Calculated properties

Ti2CrIr (Fm-3m)
functional: r2SCAN
a: 6.134 Å
density: 9.784 g cm⁻³
nearest-neighbor distance averaged over all atoms: 2.656 Å
separation of the closest pair of atoms: 2.656 Å

Zr₂S (P3̄m1), Te replacing S, 1 in 9
functional: r2SCAN
a: 3.545 Å
c-axis length: 5.752 Å
doped-site bond distance d_avg, averaged over the 6 nearest neighbours: 2.757 Å
ΔV/V (per-atom volumes): 2.695 %

rock-salt InSe, Ca replacing In, 1 in 16
functional: r2SCAN
a: 5.873 Å
doped-site bond distance d_avg, averaged over the 6 nearest neighbours: 2.919 Å
ΔV/V (per-atom volumes): 0.450 %

BeO (P42/mnm), Se substituting for Be, 3.12% Se
functional: HSE06
a: 4.672 Å
c-axis length: 2.691 Å
doped-site bond distance d_avg, averaged over the 4 nearest neighbours: 2.118 Å
ΔV/V (per-atom volumes): 3.562 %

GaB₃N₂P₂ (Cm), Zn replacing Ga (3-fold site), 1 in 4
functional: r2SCAN+D3(BJ)
remark: doubtful: a label or description may not fit the structure that was computed
a: 11.97 Å
lattice parameter b: 2.891 Å
c-axis length: 10.14 Å

AgSbGa₂S₅, Ru replacing Sb in a sheet, 1 in 4
functional: PBEsol
a: 3.740 Å
z_max − z_min of the atomic positions: 12.62 Å
doped-site bond distance d_avg, averaged over the 6 nearest neighbours: 2.396 Å
relative change in area per atom: -2.024 %

Mg4Au3Ga (P4/mmm), Si substituting for Ga, 1 in 4
functional: r2SCAN
a: 3.275 Å
c-axis length: 13.21 Å
doped-site bond distance d_avg, averaged over the 14 nearest neighbours: 3.060 Å
ΔV/V (per-atom volumes): -0.599 %

Sc₂InAlC (P4/mmm)
functional: r2SCAN
a: 4.609 Å
c-axis length: 4.003 Å

CaSnO₃ (R3̄), Ir replacing Sn, 1 in 8
functional: r2SCAN
a: 5.495 Å
c-axis length: 15.24 Å
ΔV/V (per-atom volumes): -0.643 %

ordered Ga₀.₆₂₅Al₀.₃₇₅Sb (Cmm2)
functional: r2SCAN
a: 8.697 Å
lattice parameter b: 8.698 Å
c-axis length: 12.30 Å

Au₂PdCu₃ (P4/mmm)
functional: r2SCAN
a: 2.885 Å
c-axis length: 10.16 Å
density: 13.56 g cm⁻³
nearest-neighbor distance averaged over all atoms: 2.636 Å
mean bond length at the Au site for 12-fold coordination: 2.749 Å

WSnS₃Se (Pmm2), Ga replacing Sn (next to 6 S), 25% Ga
functional: rVV10
remark: doubtful: the k-mesh, or the interpolation on it, may be too coarse
a: 3.381 Å
lattice parameter b: 10.86 Å
c-axis length: 7.143 Å
doped-site bond distance d_avg, averaged over the 6 nearest neighbours: 2.935 Å
ΔV/V (per-atom volumes): -1.588 %

perovskite NaOsO₃
functional: r2SCAN
a: 5.371 Å
lattice parameter b: 7.537 Å
c-axis length: 5.307 Å
density: 8.077 g cm⁻³
nearest-neighbor distance averaged over all atoms: 2.002 Å
separation of the closest pair of atoms: 1.931 Å
expt.: a = 5.338, b = 5.383, c = 7.582 Å (orthorhombic perovskite, single crystal, Pbnm setting, single-crystal XRD, on the paper's own axes)

TiPdGe (P31m), vanadium replacing Ti, 1 in 9
functional: r2SCAN
a: 6.568 Å
c-axis length: 3.721 Å
doped-site bond distance d_avg, averaged over the 11 nearest neighbours: 2.837 Å
ΔV/V (per-atom volumes): -0.677 %

keithconnite (Pd₂₀Te₇)
functional: r2SCAN
a: 11.96 Å
c-axis length: 11.25 Å
expt.: a = 11.45, c = 11.4 Å (keithconnite, trigonal)

CrMn₂AuN (P2), Ag replacing Au, 1 in 6
functional: PBEsol
a: 3.890 Å
lattice parameter b: 3.855 Å
c-axis length: 3.909 Å
doped-site bond distance d_avg, averaged over the 12 nearest neighbours: 2.755 Å
ΔV/V (per-atom volumes): 0.006 %